Formula  Space group  System  Theory  Average volume per atom [Å^3/atom]  observed
Sr2TiNbO6  I4/m  -1.5% biaxial strain in the (001) plane  MACE-MPA-0 (machine-learned potential)  12.7  -
Zn5STe4  R3m  -  Stillinger-Weber (force field)  26.5  -
In6PAs5  P3m1  -  PBEsol  27.7  -
Ga₂AlAs₃  Imm2  -0.8% (001) biaxial strain  PET-OMat-S (machine-learned potential)  23.5  -
ordered In₀.₅Ga₀.₅P₀.₅As₀.₅  P-4m2  -2.4% (110) biaxial strain  PET-OMat-S (machine-learned potential)  24.4  -
SnS  Pnma  +3% biaxial strain in the (100) plane  PET-MAD-S 1.6 (machine-learned potential)  26.2  unstrained SnS (Pnma): volume = 24.31 Å³/atom (diffraction)
Pb2ZrTiO6  Fm-3m  -  SevenNet-l3i5 (machine-learned potential)  13.6  -
LiC  P6₃/mmc  -  PBE  11.8  LiC (Immm): volume = 11.99 Å³/atom (diffraction)
ZrMoSTe₃  P3m1  -  rev-vdW-DF2  25.7  -
SiO2  P6222  -  PBEsol  13.9  volume = 13.23 Å³/atom (diffraction)
Rh  Fm-3m  -  r²SCAN  13.8  volume = 13.75 Å³/atom (diffraction)
MnCo₂  P-3m1  at p = 7.5 GPa  PBEsol  9.8  -
phenacite-type Ge₃N₄  -  uniaxial strain ε = -0.75% along [1-100]  PBEsol  12.3  -
MgZnO2  P-4m2  -2% biaxial strain in the (001) plane  SCAN  11.6  -
ScAlO₃  R3c  +3% (0001) biaxial strain  SevenNet-0 (machine-learned potential)  10.4  unstrained ScAlO3 (Pnma): volume = 9.30 Å³/atom (293 K, diffraction)
ordered GaSe₀.₇₅S₀.₂₅  P3m1  -  PET-MAD-S 1.6+D3(BJ) (machine-learned potential)  23.6  -
TiTaCSn  P3m1  -  SevenNet-l3i5 (machine-learned potential)  18.5  -
Li  Fm-3m  -  SCAN  20.7  volume = 21.35 Å³/atom (diffraction)
BaNbPO₂  P4/mmm  -  r²SCAN  17.3  -
TaReMoP3  Amm2  -  PBEsol  14.5  -
ordered W₀.₅Mo₀.₅  Amm2  uniaxial strain ε = +1.5% along [010]  EAM (force field)  15.9  -
Li₁₆Nb₂N₈O  R-3  -0.75% (11-20) biaxial strain  PET-OMat-S (machine-learned potential)  9.6  -
ordered Cd₀.₅Hg₀.₅Te  P3m1  +2% (0001) biaxial strain  TPSS  37.4  -
CaPbHfTiO6  I-4  -2% biaxial strain in the (110) plane  PET-MAD-S 1.6+D3(BJ) (machine-learned potential)  12.1  -